CaAs (P-62m), -0.5% uniaxial strain along [0001]
functional: DFT-r2SCAN
atomic volume: 26.4 Å³ per atom
lab value: unstrained CaAs (P-62m): volume = 26.39 Å³/atom (diffraction)

YBi (Pm-3m)
functional: PET-OMat-S (machine-learned potential)
atomic volume: 29.5 Å³ per atom

hexagonal Mg$_{3}$Si$_{2}$Y$_{3}$Zn (P-62m)
functional: DFT-r2SCAN
atomic volume: 21.5 Å³ per atom

tetragonal Br$_{2}$CsNa (P4/nmm)
functional: PET-OMAD-S (machine-learned potential)
atomic volume: 37.5 Å³ per atom

cubic Br$_{6}$NbV (Fm-3m)
functional: DFT-r2SCAN
atomic volume: 34.7 Å³ per atom

Sc3As2Se (P-3m1), +1.5% uniaxial strain along [11-20]
functional: PET-OMat-S (machine-learned potential)
atomic volume: 20.8 Å³ per atom

cubic Pu$_{4}$S$_{3}$Se (Pm-3m), +1.6% biaxial strain in the (001) plane
functional: DFT-PBEsol
atomic volume: 22.4 Å³ per atom

hexagonal Hf$_{2}$S (P6$_{3}$/mmc)
functional: DFT-r2SCAN
atomic volume: 19.4 Å³ per atom